First-principles data

Task: estimate the r2SCAN+rVV10 result for rhombohedral BaI6K4 [#167].
Answer: V/N 45 Å³ per atom

Q: What does r²SCAN give for N-niobium pentoxide [#12]?
A: The V/N is 14 Å³ per atom.
As measured, Nb2O5 (C2/c) has a volume of 11.91 Å³/atom (diffraction).

Q: What does r2SCAN+rVV10 give for tetragonal Ba2MgO9Zr3 [#123]?
A: The V/N is 14 Å³ per atom.

Q: What does r²SCAN give for orthorhombic HfNTi [#74]?
A: The V/N is 14 Å³ per atom.

Task: estimate the HSE result for wurtzite-stannite Ag2GeS4Zn.
Answer: V/N 22 Å³ per atom

Q: What does r2SCANh give for willemite (zinc silicate)?
A: The V/N is 12 Å³ per atom.
When Zn2SiO4 (R-3) is measured, the volume is 12.52 Å³/atom (diffraction).

Task: estimate the r²SCAN result for orthorhombic AuRh3Zn4 [#47].
Answer: V/N 14 Å³ per atom

Task: estimate the r²SCAN result for triclinic C8Hf15N8Rh [#1].
Answer: V/N 12 Å³ per atom

Q: What does r²SCAN give for monoclinic BiGeRbS4 [#14]?
A: The V/N is 28 Å³ per atom.
Experimentally, it has a volume of 27.41 Å³/atom (153 K, diffraction).

Q: What does HSE give for tetragonal Mo2O6Sc [#136]?
A: The V/N is 11 Å³ per atom.

Q: What does r²SCAN give for monoclinic As2RbRe3 [#12]?
A: The V/N is 21 Å³ per atom.

Q: What does r²SCAN give for orthorhombic OSr3Te2 [#62]?
A: The V/N is 32 Å³ per atom.

Task: estimate the r²SCAN result for Y3RuGa3 [C2/m].
Answer: V/N 22 Å³ per atom

Task: estimate the r²SCAN result for monoclinic CoRu3Sn [#8].
Answer: V/N 14 Å³ per atom

Q: What does r2SCANh give for cubic Mg24S32SrZn7 [#215]?
A: The V/N is 22 Å³ per atom.

Task: estimate the r²SCAN result for monoclinic Ba2F2O2 [#12].
Answer: V/N 18 Å³ per atom

Task: estimate the HSE result for orthorhombic GeO5Si3 [#36].
Answer: V/N 20 Å³ per atom

Q: What does r²SCAN give for orthorhombic GeKNO [#29]?
A: The V/N is 15 Å³ per atom.

Task: estimate the PBE0 result for monoclinic O7Si2SrZr [#14].
Answer: V/N 13 Å³ per atom
Experimentally, it has a volume of 13.28 Å³/atom (295 K, diffraction).

Q: What does r²SCAN give for orthorhombic FO4PSn [#62]?
A: The V/N is 13 Å³ per atom.

Task: estimate the r2SCAN+rVV10 result for Sm2(CN2)3 [R-3c] (no spin).
Answer: V/N 17 Å³ per atom

Q: What does r²SCAN give for orthorhombic AlNZr3 [#63]?
A: The V/N is 18 Å³ per atom.

Task: estimate the r2SCAN+rVV10 result for Cu8Cd3Sn4MoTe8Se8 [Cm].
Answer: V/N 27 Å³ per atom

Q: What does r²SCAN give for glaserite-type Rb1.5Na0.5RuO4?
A: The V/N is 18 Å³ per atom.